Compound, Space group, lab value, Theory, Remark, Result
MnAs2O6, P-31m, -, r2SCAN+rVV10, -, largest atomic moment 4.28 μB; magnetisation 0.00 T; lead of parallel spins over the best other order -9 meV per magnetic atom
Rb8Li8Mg7CrO16, P1, -, r2SCAN, the magnetic order is undecided, largest atomic moment 2.78 μB; magnetisation 0.08 T; lead of parallel spins over the best other order 0.0 meV per magnetic atom
defect chalcopyrite manganese thiogallate, -, -, r2SCAN, -, largest atomic moment 4.20 μB; magnetisation 0.00 T; lead of parallel spins over the best other order -7 meV per magnetic atom
RhCu4, R-3m, -, r2SCAN, the magnetic order is undecided, largest atomic moment 0.26 μB; magnetisation 0.05 T; size of the spin polarisation at Fermi level 25 %; lead of parallel spins over the best other order 3 meV per magnetic atom
CdCo7B16O32, C2, -, r2SCAN+U, -, largest atomic moment 2.65 μB; magnetisation 0.08 T; lead of parallel spins over the best other order -4 meV per magnetic atom
L21 Pd2MnIn, -, "ordered moment = 4.3 μB (powder, for Mn, neutron diffraction)", r2SCAN, the magnetic order is undecided, largest atomic moment 4.22 μB; magnetisation 0.80 T; size of the spin polarisation at Fermi level 18 %; lead of parallel spins over the best other order 1 meV per magnetic atom
PtGaO4, I41md, -, r2SCAN, -, largest atomic moment 0.30 μB; magnetisation 0.19 T; lead of parallel spins over the best other order 17 meV per magnetic atom
Ti2VO5, C2/c, -, r2SCAN+U, -, largest atomic moment 2.02 μB; magnetisation 0.00 T; lead of parallel spins over the best other order -4 meV per magnetic atom